Computed values

| formula | symmetry | case | method | remark | result | measured |
|---|---|---|---|---|---|---|
| Al6PAs4Sb | P3m1, no. 156 | at the lattice parameters of Ga6PAs4Sb | r2SCAN | without LO-TO splitting | highest phonon wavenumber at q = 0 (without LO–TO splitting) 440 cm⁻¹ | - |
| Mn2RhB2 | Cmmm, no. 65 | - | HSE06 | - | cell volume per atom 10.6 A^3/atom | - |
| Sr2AuBiO6 | C2/m, no. 12 | - | PBEsol | - | static εr 17.3 | - |
| α-lithium oxide | - | - | OFR2 | - | cell volume per atom 7.9 A^3/atom | volume 8.23 Å³/atom (diffraction) |
| Ti2SSeTe2 | P3m1, no. 156 | at the lattice parameters of Hf2SSeTe2 | r2SCAN | - | N(E) within ~0.4 eV of EF 0.665 states/eV per atom | - |
| chalcopyrite GaAlP2 | - | - | MS2 | - | total-energy difference E − E_P-4m2 -0.42 meV atom⁻¹ | - |
| NbWHfC3 | P3m1 | - | PET-MAD-S 1.6 (machine-learned potential) | - | bulk modulus B0 199 GPa | - |
| hcp cadmium | - | -1.5% [11-20] uniaxial strain | HSE06 | - | N(E) within ~0.2 eV of EF 0.254 states/eV per atom | - |